- SiP [R-3m], (0001) plane strained biaxially by +1%: HSE06+D3(BJ) theoretical lowest direct bandgap 2.564 eV [experiment: unstrained SiP (Cmc21): band gap 1.71 eV]
- Al2Tl2SSe3 [P3m1], -1% biaxial strain in the (0001) plane: evGW0@r²SCAN theoretical lowest direct bandgap 1.853 eV
- VP2 [C2/m], +1.6% [001] uniaxial strain: r2SCAN (remark: without LO-TO splitting) highest-frequency Γ mode without LO–TO splitting 439 1/cm
- Ag2CuAl4 [P4/mmm]: r2SCAN DOS within ~0.2 eV of EF 0.253 states/eV per atom
- ordered ZrW0.5Mo1.5 [R-3m]: PBEsol ρ(300 K) 12.3 micro-ohm cm
- ordered Mg0.4Zn0.6O [I4/mmm]: PBEsol (remark: without LO-TO splitting) highest-frequency Γ mode without LO–TO splitting 587 1/cm
- delafossite ScCuO2 [R-3m], -2.4% [1-100] uniaxial strain, lateral dimensions fixed: PBEsol theoretical lowest direct bandgap 2.158 eV [experiment: unstrained ScCuO2 (3-layer polytype, R-3m): optical gap 3.88 eV (powder, UV-vis absorption spectra)]
- BaNi2P2 [I4/mmm]: r²SCAN+SOC DOS within ~0.2 eV of EF 0.677 states/eV per atom